Computed values

W-Cr-Mn compound W2CrMn3 (R-3m)
functional: PET-OMat-S (machine-learned potential)
C44: 76.04 GPa
νH: 0.351
longitudinal wave velocity of the polycrystalline aggregate: 5.267 km/s
shear sound speed (polycrystalline): 2.525 km/s
θD from the mean sound velocity: 363.3 K

Ge4SeTe3 (Pm), +0.8% [100] uniaxial strain
functional: rev-vdW-DF2
ΔE vs. the undeformed cell: 8.189 meV atom⁻¹
σ (uniaxial, tension positive): 1.012 GPa

V10Ru (C2/m)
functional: MACE-MPA-0 (machine-learned potential)
bulk modulus: 208 GPa

Rb2KAs (rubidium potassium arsenide) (P6_3/mmc), +1% (0001) biaxial strain
functional: GGA-PBEsol
V/N: 40.3 Å³/atom

Zr3HfSb2P2 (P3m1), -1% (10-10) biaxial strain
functional: r2SCAN+SOC
density of states N(E) averaged over approximately EF ± 0.2 eV: 0.233 states/eV per atom

TaNb3N4 (tantalum niobium nitride) (P2_1/m)
functional: SevenNet-l3i5 (machine-learned potential)
V/N: 11.1 Å³/atom

TiVCr2N4 (Pmmm), at 2 GPa
functional: HSE06 hybrid DFT
remark: doubtful
calculated band gap: 0.00 eV

Ni10CuPd (P-6m2)
functional: EAM (force field)
G_VRH: 65.92 GPa
VRH Young's modulus: 172.5 GPa
C11: 278.3 GPa
C12: 132.0 GPa
C13: 76.95 GPa
C33: 238.2 GPa

Zr-Ir compound ZrIr7 (Fm-3m)
functional: GGA-PBEsol
bulk modulus: 342 GPa

Ge5Si4C (Imm2)
functional: OFR2
remark: doubtful: it includes the strain energy of another functional's geometry
formation energy: 0.20 eV/atom

Al3PAs2 (P-3m1)
functional: r2SCAN meta-GGA
C44: 54.95 GPa
νH: 0.287
longitudinal wave velocity of the polycrystalline aggregate: 6.221 km/s
shear sound speed (polycrystalline): 3.399 km/s
θD from the mean sound velocity: 435.1 K

ZnTe (zinc telluride) (F-43m)
functional: PET-OMAD-S (machine-learned potential)
V/N: 28.0 Å³/atom
expt.: volume 28.22 Å³/atom (diffraction)

Sc4Te3Se (Pm-3m), Imma ordering, 50% unlike pairs
functional: WC
density of states N(E) averaged over approximately EF ± 0.4 eV: 0.854 states/eV per atom

Lu2CN2O2 (P6_3/mmc), at the lattice parameters of In2CN2O2
functional: HSE06 hybrid DFT
calculated direct gap Eg,dir: 5.416 eV
directional harmonic mean hole mass ⟨1/mh*⟩⁻¹: 2.006 mₑ

Ti-Pt-Ni compound Ti3Pt2Ni (P2_1/m)
functional: HSE06 hybrid DFT
remark: doubtful: it relaxed to a cell whose proportions differ from the given one's by over 8%
density of states N(E) averaged over approximately EF ± 0.4 eV: 0.420 states/eV per atom

V-Rh compound V7Rh (I4/mmm), -2% (001) biaxial strain
functional: LAK
calculated band gap: 0.00 eV

Rb2Se5 (C2/m), on the lattice of K2Se5
functional: MGGAC
effective mass of electrons: 0.68 mₑ

C16H8N2 (P-1), at 2 GPa
functional: PET-OMat-S+D3(BJ) (machine-learned potential)
remark: without LO-TO splitting
highest phonon wavenumber at q = 0 (without LO–TO splitting): 3170 cm⁻¹

Nb-Ru-Al compound NbRu4Al3 (I4/mmm)
functional: r2SCAN meta-GGA
volumetric mass density: 8.620 g/cm3
average nearest-neighbor distance: 2.614 Å
unit-cell parameter a: 6.046 Å
unit-cell edge length c: 12.19 Å

CsHgTlCl6 (P312)
functional: GGA-PBEsol
remark: without LO-TO splitting
highest phonon wavenumber at q = 0 (without LO–TO splitting): 241 cm⁻¹

CoPt2Cu (P4/mmm)
functional: GGA-PBEsol
bulk modulus: 239 GPa

tetragonal Nb5Ge3
functional: GAM
density of states N(E) averaged over approximately EF ± 0.4 eV: 0.455 states/eV per atom

BaPtO3 (barium platinum oxide) (Cmcm)
functional: LMBJ
directional harmonic mean hole mass ⟨1/mh*⟩⁻¹: 2.018 mₑ

Ga3AlPAs3 (P3m1)
functional: GFN1-xTB (tight binding)
G_VRH: 31.82 GPa
VRH Young's modulus: 81.15 GPa
C11: 106.9 GPa
C12: 42.81 GPa
C13: 29.02 GPa
C33: 126.4 GPa